DFT results

At the DFT (LDA) level, the Ta_Nb defect in orthorhombic TiNbGe₄ (#22) (25% Ta substitution) shows a density of electronic states g(E) within roughly 0.4 eV on either side of the Fermi level of 0.371 states/eV per atom.
At the RPBE level, L10 PdNi (110) (5.6-Å-thick slab) shows an E_vac − E_F of 4.70 eV.
According to DFT (LDA), hexagonal MnTe (112̄0) (#194) (8.1-Å-thick slab) has an E_vac − E_F of 4.64 eV. In experiments on MnTe (P63mc), the work function is 4.2 eV (film, UPS).
At the PET-OMAD-S (machine-learned potential) level, Cd2HgS2Te (P3m1) shows a bulk modulus B_0 of 51 GPa.
At the r2SCAN+D3(BJ) level, monoclinic Mo₂ReS₃Se₃ (#8) shows an atomic volume of 19.3 A^3/atom.
At the DFT (PBE) level, the (100) surface of FeCoB2 (Pmn21) (6.0 Å film) shows a surface energy γ of 3.00 J m-2.
At the DFT (PBE) level, rhombohedral Zr₄C₃N (#166) shows a cell parameter a of 3.314 Å and a c-axis length of 32.41 Å.
According to DFT (PBEsol), orthorhombic HfO₂ (001) (#61) (10.2-Å-thick slab) has an electron affinity of 3.55 eV. Experimentally, HfO2 (phase not stated) has an electron affinity of 2.7 eV.